monoclinic GaCuAsCl [No. 9] by PBE+D4 (remark: doubtful: the gap is so narrow that the bands may be inverted) → CBM effective mass 0.16 m_0
alpha-tin monoxide, freestanding sheet, 2-layer-thick film by optB88-vdW → electron affinity χ 3.10 eV [lab value: SnO (P4/nmm): electron affinity = 3.8 eV (printed film about 4 nm thick, UPS)]
tungsten by r²SCAN → volume 15.9 Å3/atom [lab value: volume = 15.85 Å³/atom (298 K, diffraction)]
Sn<sub>2</sub>Ge<sub>2</sub>Se<sub>3</sub>S<sub>5</sub>, freestanding sheet by PBE+D3(BJ) → reciprocal of the direction-averaged inverse hole effective mass 0.356 m_0
triclinic Nb<sub>8</sub>As<sub>5</sub>P<sub>2</sub>Se [No. 1], two solute atoms far from each other by PBEsol (remark: doubtful: it includes the strain energy of another functional's geometry) → pairwise interaction energy ΔE<sub>int</sub> (positive = repulsive) 0.052 eV
MgZnO2 [R-3m], (11-20) surface, 4.6 Å film by PET-OMAD-S+D3(BJ) (machine-learned potential) → E<sub>surf</sub> 2.50 J/m^2
cubic magnesium stannide, (111) slab, 7.9 Å thick layer by PBE → E<sub>surf</sub> 0.44 J/m^2
tetragonal indium monotelluride [No. 140], selenium-on-tellurium substitution, biaxial ε<sub>∥</sub> = +1% on (001), doping level 1/16 by r²SCAN → energy of substitution -0.32 eV
Al6SbP2As3 [P31m], (10-10) surface, 12.0 Å film by HSE06@PBE → calculated smallest direct gap 2.200 eV
monoclinic Al<sub>2</sub>Ga<sub>2</sub>P<sub>3</sub>As [No. 8] by PBE → minimum interatomic distance 2.373 Å
orthorhombic MoSeTe [No. 51], freestanding sheet, 1 ML by PBE+D3(BJ) → CBM effective mass 0.62 m_0
brookite TiO2 [Pbca], (010) surface, 9.2 Å film by Buckingham (force field) → E<sub>surf</sub> 2.17 J/m^2 [lab value: TiO2 (brookite, Pbca): mean surface energy = 1 J/m² (calorimetry)]